Simulation summary

MgTi₂Rh₅Pd₄ (space group Pmm2, no. 25); r2SCAN meta-GGA; volume 14 Å³ per atom
RbSbO₂ (space group C2/c, no. 15); HSE06 hybrid DFT; volume 22 Å³ per atom
La2NiOsO6 (space group P21/c); r2SCAN meta-GGA; volume 12 Å³ per atom
AcBiFe₂O₆ (space group Pmc2₁, no. 26); r2SCAN+rVV10; volume 13 Å³ per atom
Rb₂Ag₂Ni(CN)₄ (space group C2/m, no. 12); r2SCAN meta-GGA; volume 19 Å³ per atom
CsAlTiO₄ (space group C2/m, no. 12); r2SCAN+rVV10; volume 18 Å³ per atom
CaAu₂F₁₂ (space group P4̄m2, no. 115); r2SCAN+rVV10; volume 16 Å³ per atom; vs measured: volume = 14.15 Å³/atom (diffraction)
LiPmF₄ (space group I4₁/a, no. 88); r2SCAN meta-GGA; volume 13 Å³ per atom
Nd2Hf2O7 (space group Fd-3m); r2SCAN meta-GGA; volume 14 Å³ per atom
FeIrO₄ (space group P2₁/c, no. 14); r2SCAN+U; volume 11 Å³ per atom
MnTcO₃ (space group R3, no. 146); r2SCAN+U; volume 11 Å³ per atom
Ti₃SbH (space group P6₃/mmc, no. 194); r2SCAN meta-GGA; volume 14 Å³ per atom
CuCr₂S₄ (space group P2₁/c, no. 14); DFT (PBE); volume 16 Å³ per atom; vs measured: CuCr2S4 (Fd-3m): volume = 16.91 Å³/atom (diffraction)
Lu₂NiMnO₆ (space group P2₁/c, no. 14); r2SCAN+U; volume 11 Å³ per atom
Hf₂Re₃Ir (space group P6₃/mmc, no. 194); DFT (PBEsol); volume 17 Å³ per atom
CsAgZrSe₃ (space group Cmcm, no. 63); r2SCAN meta-GGA; volume 28 Å³ per atom